Simulation summary

ErBi2O4Cl (space group P4/mmm) | HSE06 | calculated bandgap energy 2.43 eV
A15 AlMo3, +2.4% (001) biaxial strain, out-of-plane dimension fixed | PBE | calculated bandgap energy 0.00 eV [measured: unstrained AlMo3 (A15, Pm-3n): band gap 0 eV (a metal, no gap)]
dirubidium molybdate (space group Fd-3m) | HSE06@PBE | calculated bandgap energy 6.35 eV
InVC2 (space group P3m1), P3m1 order with 50% unlike pairs | PBE (remark: doubtful: a label or description may not fit the structure that was computed) | calculated bandgap energy 0.00 eV
sodium lithium fluoride (NaLi2F3) (space group I4/mmm), +1% [001] uniaxial strain | PBE | calculated bandgap energy 7.29 eV
HfLaNO2 (space group Pmma), 6 GPa | PBE0@PBE | calculated bandgap energy 3.20 eV [measured: HfLaNO2 (Pnma) at ambient pressure: band gap 3.35 eV]
sodium biselenate (space group P21/c), +1.2% [001] uniaxial strain | r²SCAN | calculated bandgap energy 4.41 eV
tin zinc sulfide (SnZnS2) (space group P4mm), 2 GPa | PBE+D3(BJ) | calculated bandgap energy 0.00 eV
ZrLi2TeO6 (space group R3) | LDA | calculated bandgap energy 3.30 eV [measured: band gap 4.06 eV]
zinc blende cadmium(II) telluride | GW (G0W0@PBE) | calculated bandgap energy 1.15 eV [measured: band gap 1.45 eV (298 K)]
MoTaS2Se2 (space group P3m1) | AM05 | calculated bandgap energy 0.00 eV
Sn5Ge3O8 (space group Imm2), +2.25% (001) biaxial strain | HSE06@PBE | calculated bandgap energy 1.17 eV
scandium orthoaluminate (space group R32), 4 GPa | revPBE | calculated bandgap energy 4.37 eV
SiGe3C4 (space group P-43m), +1.5% biaxial strain in the (111) plane | HSE06@PBE | calculated bandgap energy 2.41 eV
zirconium titanium vanadium silicide (Zr2TiVSi4) (space group Pmm2), 6 GPa | AM05 | calculated bandgap energy 0.00 eV
3R-WS2 (space group R3m) | PBE0 | calculated bandgap energy 2.15 eV [measured: optical gap 2.07 eV (3R)]